First-principles data

Crystal & Space group & System & Theory & Remark & Result & expt. \\
\hline
AlN & F-43m & +1.12% shear strain between [110] and [001] & GW (G₀W₀@r2SCAN) & - & theoretical lowest direct band-gap energy E$_{dir}$ 6.138 eV & AlN (F-43m): smallest direct gap 5.93 eV (film, spectroscopic ellipsometry) \\
enargite-type Cu$_{3}$PS$_{4}$ & - & - & r2SCAN & without LO-TO splitting & highest optical phonon frequency at Γ 497 cm⁻¹ & highest zone-centre phonon 539 cm⁻¹ (298 K, A' mode, IR and Raman) \\
BaAu$_{2}$O$_{2}$ & I4$_{1}$/amd & - & PBEsol & - & directionally averaged hole effective mass (harmonic mean) 0.358 m_e; arithmetic mean of the Voigt and Reuss shear moduli 9.43 GPa; E$_{Hill}$ 27.07 GPa; single-crystal elastic constant C11 90.07 GPa; single-crystal elastic constant C12 35.31 GPa; single-crystal elastic constant C13 69.89 GPa & - \\
ordered Mo$_{0.5}$W$_{0.5}$S$_{3}$ & P4cc & - & rev-vdW-DF2 & - & formation energy -0.46 eV atom⁻¹ & - \\